With DFT-r2SCAN, we obtain for MnPS3 (C2/m, no. 12) a calculated largest spacing between adjacent energy levels near the Fermi level of 1.911 eV and a calculated electronic gap between occupied and empty levels of 1.911 eV. Measurements on it find a band gap of 3.0 eV.

Calculations on a neutral vacancy on the antimony sublattice (VSb) in Ba4SbTe2Br (I4/mmm, no. 139) (40-atom cell, from the pure elements) with SevenNet-0+D3(BJ) (machine-learned potential) yield a ΔEf of 1.24 eV.

Calculations on a (11-20) slab of Al4NP3 (R3m, no. 160) (3.7 Å film) with DFT-PBEsol yield a specific surface energy of 0.54 J m-2.

With DFT-r2SCAN, we obtain for a neutral vacancy on the tellurium sublattice (VTe) (site 3 of 4) in Hg3CdTe4 (R3m, no. 160) (32-atom cell, from the pure elements) (remark: doubtful) a ΔEf of 1.79 eV.

Calculations on a cadmium dopant on a tin site (CdSn) (site 1 of 2) in Sn3AgPd12 (P4/mmm, no. 123) (1 in 6) with DFT-PBEsol yield a D(E) averaged from about 0.4 eV below to about 0.4 eV above EF of 0.764 states/eV per atom.

Calculations on FeTlSe2 (C2/m, no. 12) with DFT-PBEsol (remark: not the ground state; doubtful) yield a D(E) averaged from about 0.2 eV below to about 0.2 eV above EF of 0.600 states/eV per atom.

Calculations on the (101) surface of Ag3Cu2 (P4/nmm) (11.2 Å film) with r2SCAN+D3(BJ)-ATM yield a specific surface energy of 1.47 J m-2.

With BLYP, we obtain for a germanium dopant on an iridium site (Ge_Ir) in A15 IrV3 (1 in 8) (remark: doubtful: it includes the strain energy of another functional's geometry) a ΔE_sub of 1.42 eV.

Calculations on the (001) surface of Au5Ag6Ga (Immm) (17.9 Å film) with DFT-PBEsol yield a WF of 4.70 eV.

Calculations on Ga2BAs2Sb (Imm2, no. 44) with DFT-PBEsol (remark: without LO-TO splitting) yield a top zone-centre optical mode of 597 1/cm.

With DFT-PBEsol, we obtain for PtCo (P-3m1, no. 164) a bulk modulus K of 258 GPa.

With SevenNet-l3i5 (machine-learned potential), we obtain for the (101) surface of U2Cu4As5 (I4/mmm) (3.9 Å film) a specific surface energy of 0.97 J m-2.